Calculated properties

formula	symmetry	system	method	result	observed
cubic FrKLuAgCl6	#216	-	RS-DDH	theoretical smallest valence-to-conduction band gap at the same k-point 6.782 eV; median optical transition energy 12.31 eV	-
trigonal Sn5Pb4Si3	#156	ε_biax = -1.5% in the (11-20) plane	DFT (r2SCAN)	volume per atom 32.4 Å3/atom	-
W3C	Pnma	on the lattice of Cr3C	hybrid DFT (HSE06)	electronic density of states near the Fermi level (within about 0.4 eV) 0.304 states/eV per atom	-
tetragonal Fe5Ir	#123	-	DFT (PBEsol)	magnetic moment 1.94 Bohr magnetons per atom	-
Sr2ZrTaO6	Fm-3m	-0.5% uniaxial strain along [110]	PET-OMat-S (machine-learned potential)	strain energy 0.179 meV per atom; uniaxial stress σ (positive in tension) -0.787 GPa	-
triclinic Li2ZnBr2I2	#1	under uniaxial strain of -1% in the [010] direction	MACE-MPA-0 (machine-learned potential)	strain energy 0.108 meV per atom; uniaxial stress σ (positive in tension) -0.104 GPa	-
Mg2AlBiO6	R3	-	DFT (r2SCAN)	lowest photon energy hν with α ≥ 10 μm⁻¹ 2.822 eV; power reflection coefficient at 589 nm 16.53 %; index of refraction n for 589 nm light 2.370; Im(ñ) at 589 nm 0.018; index of refraction n for 193 nm light 1.899; Im(ñ) at 193 nm 0.165	-
orthorhombic CoNiRu6	#65	-	PET-OMat-S (machine-learned potential)	volume per atom 13.6 Å3/atom	-
antiperovskite Ca3SnO	Pm-3m	at 0.5 GPa	MACE-MPA-0 (machine-learned potential)	volume per atom 22.9 Å3/atom	Ca3SnO (Pm-3m) at ambient pressure: volume = 22.59 Å³/atom (diffraction)
Ge2Sn3ZnO6	P4mm	-	DFT (r2SCAN)	harmonic mean of the directional hole effective masses 1.290 mₑ	-
MgO	R3m	-	DFT (r2SCAN)	volume per atom 11.8 Å3/atom	MgO (Fm-3m): volume = 9.34 Å³/atom (diffraction)
tetragonal Y2P	#129	-	rMS-RPBEl	theoretical energy gap 0.00 eV	-
rhombohedral La4Ag2InGa	#166	-	DFT (PBEsol)	electronic density of states near the Fermi level (within about 0.2 eV) 1.109 states/eV per atom	-
trigonal Ta2Mo2S7Te	#156	under uniaxial strain of +0.5% in the [1-100] direction	r2SCAN+D3(BJ)	electronic density of states near the Fermi level (within about 0.4 eV) 0.348 states/eV per atom; strain energy 0.251 meV per atom; uniaxial stress σ (positive in tension) 0.937 GPa	-
monoclinic Sr2FeCuO4	#12	at 3 gigapascals	PBE0	magnetic moment 0.00 Bohr magnetons per atom	-
tetragonal Nb3Au2	#139	-	OFR2	electronic density of states near the Fermi level (within about 0.2 eV) 0.679 states/eV per atom	-